{"formula": "RhPt2Cu4Ni", "sg": "I4/mmm, tetragonal", "xc": "r2SCAN meta-GGA", "volume [Å³/atom]": 13}
{"formula": "La4Ni4Ge2AsP", "sg": "Imm2, orthorhombic", "case": "uniaxially strained by +2.4% along [010]", "xc": "PET-MAD-S 1.6 (machine-learned potential)", "volume [Å³/atom]": 21}
{"formula": "half-Heusler YNiBi", "xc": "PET-OMat-S+D3(BJ) (machine-learned potential)", "volume [Å³/atom]": 22}
{"formula": "Ir5Ag", "sg": "P4/mmm, tetragonal", "xc": "optPBE-vdW", "volume [Å³/atom]": 15}
{"formula": "C3H5AuFN", "sg": "P21/m, monoclinic", "xc": "SevenNet-l3i5+D3(BJ) (machine-learned potential)", "volume [Å³/atom]": 10}
{"formula": "FeB-type zirconium monogermanide", "xc": "PET-OMAD-S (machine-learned potential)", "volume [Å³/atom]": 18}
{"formula": "In2Al4P3As3", "sg": "P3m1, trigonal", "xc": "DFT (PBEsol)", "volume [Å³/atom]": 23}
{"formula": "C3H6N8", "sg": "P-1, triclinic", "case": "under an applied pressure of 0.5 GPa", "xc": "HSE06+D3(BJ)", "volume [Å³/atom]": 8, "measured": "C3H6N8 (P-1) at ambient pressure: volume = 8.57 Å³/atom (150 K, diffraction)"}
{"formula": "K2CdSiTe4", "sg": "I-42m", "case": "I-42m order with 100% unlike pairs", "xc": "DFT (PBEsol)", "volume [Å³/atom]": 32}
{"formula": "Au2In2Sb", "sg": "P-3m1, trigonal", "case": "under biaxial strain of +2% in the (0001) plane", "xc": "SevenNet-0 (machine-learned potential)", "volume [Å³/atom]": 25}
{"formula": "Ag2HgGeSe2Te2", "sg": "P1, triclinic", "xc": "PET-OMat-S (machine-learned potential)", "volume [Å³/atom]": 30}
{"formula": "FePt", "sg": "Pm-3m", "xc": "DFT (PBEsol)", "remark": "not the ground state", "volume [Å³/atom]": 14, "measured": "FePt (P4/mmm): volume = 13.80 Å³/atom (diffraction)"}